Computed values

With PBE, we obtain for Ga$_3$Al$_3$As$_5$Sb (Cm) ((001) plane strained biaxially by -1%) a volume of 24 A^3/atom. Calculations on fcc In with MACE-MPA-0 (machine-learned potential) yield a volume of 27 A^3/atom. Experimentally, In (I4/mmm) has a volume of 26.02 Å³/atom (diffraction). With PET-OMat-S (machine-learned potential), we obtain for BiAlO$_3$ (P6$_3$/mmc) a volume of 13 A^3/atom. With r2SCAN+rVV10, we obtain for Nb$_2$O$_5$ (P2/m) a volume of 14 A^3/atom. Measurements on Nb2O5 (C2/c) find a volume of 11.91 Å³/atom (diffraction). With SevenNet-0 (machine-learned potential), we obtain for Ca$_3$HgCu$_2$O$_6$ (P2/m) a volume of 13 A^3/atom. With MACE-MPA-0 (machine-learned potential), we obtain for PtPdSi$_2$ (P2$_1$/m) a volume of 15 A^3/atom. Calculations on ordered NiZnP$_{0.5}$As$_{0.5}$ (P4mm) with PBE yield a volume of 14 A^3/atom. With SevenNet-0 (machine-learned potential), we obtain for B$_2$NP (R3m) a volume of 9 A^3/atom. With GFN1-xTB (tight binding), we obtain for PtS$_2$ (P-3m1) a volume of 16 A^3/atom. Experiment gives it a volume of 18.26 Å³/atom (diffraction). Calculations on FeCo$_2$NiB$_2$ (Cm) ((001) plane strained biaxially by +2%) with PBE yield a volume of 9 A^3/atom. With PBE, we obtain for geikielite (MgTiO$_3$) (R-3) a volume of 11 A^3/atom. Measurements on it find a volume of 10.25 Å³/atom (diffraction). Calculations on CrMoN$_2$ (P-3m1) (uniaxial [1-100] strain of +0.75%) with PET-OMat-S (machine-learned potential) yield a volume of 9 A^3/atom. Calculations on Pr$_2$NiO$_4$ (P4$_2$/ncm) with PBE+U yield a volume of 14 A^3/atom. Measurements on it find a volume of 13.10 Å³/atom (diffraction). With EAM (force field), we obtain for CoPt$_2$Cu (P-6m2) a volume of 13 A^3/atom. Calculations on RuCoPdSi$_6$ (I4mm) with PBE yield a volume of 15 A^3/atom. With r²SCAN, we obtain for cubic perovskite KSnI$_3$ (at p = 2 GPa) a volume of 44 A^3/atom. Calculations on ordered CdSe$_{0.5}$Te$_{0.5}$ (P-6m2) (at p = 6 GPa) with optB86b-vdW yield a volume of 24 A^3/atom. Calculations on delafossite InAgO$_2$ with r²SCAN yield a volume of 15 A^3/atom. In experiments on it, the volume is 14.63 Å³/atom (diffraction). With PET-OMat-S (machine-learned potential), we obtain for MnFeNi$_6$ (P4/mmm) a volume of 11 A^3/atom. With PBE, we obtain for ordered Hf$_{0.25}$Zr$_{0.75}$O$_2$ (I-42m) ((110) plane strained biaxially by +1.6%) a volume of 12 A^3/atom. With PBE+U, we obtain for Tl2NiAsO4 (P21) a volume of 19 A^3/atom. Calculations on ordered Cs$_{0.5}$Rb$_{0.5}$Os$_2$O$_6$ (I-4m2) ((001) plane strained biaxially by -1%) with PBEsol yield a volume of 14 A^3/atom. Calculations on WO$_2$ (P2$_1$/c) with LDA yield a volume of 10 A^3/atom. In the lab, it shows a volume of 11.09 Å³/atom (diffraction). With PBE, we obtain for Ru$_2$PtPdSi$_4$ (Pm) a volume of 14 A^3/atom.